DFT results

## monoclinic In2AuSb2 (C2/c)
PBE results
heat of formation: -0.04 eV per atom

## Ca2ScNbO6 (Pmm2)
MACE-MPA-0 (machine-learned potential) results
remark: without LO-TO splitting
top zone-centre optical mode: 764 1/cm

## spinel CdCr2O4 (Fd-3m)
r2SCAN results
net magnetization: 0.86 μB per atom

## RuSi2 (Fm-3m)
PBEsol results
mean atomic volume: 15.0 Å3/atom

## monoclinic WTiO5 (Cc), +2.4% biaxial strain in the (100) plane, other dimensions held
PBE results
⟨dNN⟩: 1.817 Å
shortest W–neighbor distance in the first coordination shell: 1.775 Å
maximum first-shell bond length around tungsten: 2.235 Å

## trigonal TiLaSbO6 (P312)
r2SCAN results
remark: doubtful: it includes the strain energy of another functional's geometry
heat of formation: -2.90 eV per atom

## SnGePb6 (P-42m), +1.5% biaxial strain in the (001) plane
LDA results
DOS near EF (about ±0.2 eV): 0.265 states/eV per atom

## trigonal CoIrNi (P3m1), +3% shear strain between [0001] and [11-20]
PBE results
remark: doubtful
DOS near EF (about ±0.4 eV): 1.372 states/eV per atom
largest local magnetic moment (spin contribution): 1.644 μ_B

## trigonal HfSiC2 (P3m1)
revPBE results
me*: 0.60 m_0

## trigonal Cu3CdS2Se2 (P3m1), at 8 GPa
PBE results
unit-cell parameter a: 3.693 Å
cell length c: 12.85 Å
ρ_calc: 5.745 g/cm³
⟨dNN⟩: 2.270 Å
⟨d⟩ from the Cu site to its 4 NNs: 2.260 Å

## Li2AgF3 (C2/m)
HSE06@PBE results
computed band gap: 4.01 eV

## ordered W0.5Mo0.5S2, ultrathin sheet, +1.5% biaxial strain in its plane
PBEsol results
strain-induced change in total energy: 6.542 meV/atom
mean normal membrane stress (tension positive): 2.538 N/m

## trigonal ordered Ge0.5Sn0.5Se2 (P-3m1), on the lattice of TaSnSe4
PBE+D3(BJ) results
⟨dNN⟩: 2.635 Å
⟨d⟩ from the Ge site to its 6 NNs: 2.586 Å

## tetragonal Al6Ni2PtRh3 (P4mm), -2.25% biaxial strain in the (001) plane
PBEsol results
DOS near EF (about ±0.4 eV): 0.362 states/eV per atom
strain-induced change in total energy: 4.918 meV/atom
average in-plane stress (tensile positive): -2.992 GPa

## rock-salt silver chloride, -3% biaxial strain in the (111) plane, other dimensions held
PBEsol results
computed smallest direct gap: 2.939 eV
measured: unstrained AgCl (Fm-3m): smallest direct gap = 5.1 eV (roughly, at an unstated temperature, from the absorption edge)

## monoclinic Al5PAs2Sb2 (Cm)
PBE+D3(BJ) results
hole conductivity effective mass (directional harmonic mean): 0.329 m_0